compound	symmetry	case	experimental value	theory	remark	result
WFeCoSi	F-43m	on the lattice of NbFeCoSi	-	GGA-PBEsol	-	N(E) within ~0.2 eV of E$_F$ 0.999 states/eV per atom; mean Fermi speed 2.378 10⁵ m/s; spin polarisation near the Fermi level -18.63 %; maximum local spin moment 1.292 μ_B
ordered In$_{0.25}$Ga$_{0.25}$Al$_{0.5}$P	Amm2	ε$_{biax}$ = +1% in the (001) plane	-	r²SCAN	-	cell volume per atom 21.9 Å³ per atom
MgNiCuZn	F-43m	at 2.5 GPa	-	r²SCAN	-	N(E) within ~0.2 eV of E$_F$ 0.395 states/eV per atom; mean Fermi speed 8.203 10⁵ m/s
Hf2Ti2Ru	R-3m	-	-	MACE-MPA-0 (machine-learned potential)	without LO-TO splitting	highest phonon wavenumber at q = 0 (without LO–TO splitting) 184 1/cm
ordered NbSi$_{0.75}$Ge$_{0.25}$Se	I$\bar{4}$2m	-	-	rVV10	doubtful: the reference from which the result counts may be unsound	mixing enthalpy with respect to P4/nmm NbSiSe and P4/nmm NbGeSe 2.390 meV per atom
Al$_2$Sr$_2$O$_5$	C2/m	-	-	GGA-PBEsol	-	lowest zone-center optical phonon frequency (negative if imaginary) 106.4 1/cm; relative permittivity ε$_r$ (electronic contribution, averaged over directions) 3.515; average lattice thermal conductivity at 300 K 4.961 W m⁻¹ K⁻¹; direction-averaged lattice contribution to the thermal conductivity at 300 K with every element isotopically pure 4.969 W m⁻¹ K⁻¹; isotropically averaged refractive index n(λ → ∞) 1.875
Cu$_2$ScLa	P4/mmm	cell parameters taken from LaScZn$_2$	-	GGA-PBEsol	without LO-TO splitting	highest phonon wavenumber at q = 0 (without LO–TO splitting) 179 1/cm
Pt$_2$Mo	Immm	ε$_{biax}$ = +0.8% in the (100) plane	unstrained Pt2Mo (Immm): volume 15.06 Å³/atom (diffraction)	HISS	-	cell volume per atom 14.9 Å³ per atom
SnPb$_2$Mg$_2$S$_5$	R3m	ε_[0001] = -2.4%, uniaxial	-	GGA-PBEsol	without LO-TO splitting	highest phonon wavenumber at q = 0 (without LO–TO splitting) 312 1/cm
AgCsTe	P$\bar{6}$m2	-	-	ωB97X	-	theoretical E$_{gap}$ 5.30 eV
Cs$_2$PuCl$_6$ (cesium hexachloroplutonate(IV))	P$\bar{3}$m1	ε$_{biax}$ = +0.8% in the (11$\bar{2}$0) plane	unstrained Cs2PuCl6 (P-3m1): volume 32.26 Å³/atom (diffraction)	PET-OMat-S (machine-learned potential)	-	cell volume per atom 35.7 Å³ per atom
Ca2AsI	R-3m	-	-	GGA-PBEsol	-	formation energy per atom -1.51 eV atom⁻¹
Cu2STe	P-4m2	-	-	SCAN	-	N(E) within ~0.2 eV of E$_F$ 0.546 states/eV per atom; mean Fermi speed 5.153 10⁵ m/s
AlGaYLa	F$\bar{4}$3m	-	-	GGA-PBEsol	-	formation energy per atom -0.49 eV atom⁻¹
GaRhFeZr	F$\bar{4}$3m	ε$_{biax}$ = -0.75% in the (001) plane	-	r²SCAN	-	N(E) within ~0.2 eV of E$_F$ 0.098 states/eV per atom; strain energy per atom 1.759 meV per atom; average in-plane stress (σ$_{xx}$ + σ$_{yy}$)/2 (tensile > 0) -2.595 GPa
InAu$_4$Ag$_2$	Cm	-	-	optB86b-vdW	doubtful: it includes the strain energy of another functional's geometry	mixing enthalpy with respect to C2/m Ag$_6$In and C2/m Au$_6$In -43.62 meV per atom
Ni$_2$TiCoN	P4/mmm	-	-	vdW-DF-cx	-	theoretical E$_{gap}$ 0.00 eV
Ga5AgS8	F-43m	-	-	GGA-PBEsol	-	lowest zone-center optical phonon frequency (negative if imaginary) 50.20 1/cm
BiZnBaH	P3m1	-	-	r2SCAN-L	-	theoretical lowest direct band-gap energy E$_{dir}$ 0.509 eV
AgAlS2	R-3m	-1% biaxial strain in the (0001) plane	unstrained AgAlS2 (chalcopyrite, I-42d): band gap 3.13 eV	HSE06	-	theoretical E$_{gap}$ 2.53 eV
Bi$_2$Mg$_4$AsPO$_{12}$	Amm2	-	-	LDA	doubtful: it includes the strain energy of another functional's geometry	formation energy per atom -2.44 eV atom⁻¹
Zn$_3$PtMg$_3$Ge$_2$	P$\bar{6}$2m	-	-	HISS	-	cell volume per atom 17.3 Å³ per atom
orthorhombic B19 titanium nickelide	-	-	-	TM	-	N(E) within ~0.4 eV of E$_F$ 1.082 states/eV per atom
GeIBr$_2$	C2/m	-	-	rVV10	-	lowest zone-center optical phonon frequency (negative if imaginary) 18.50 1/cm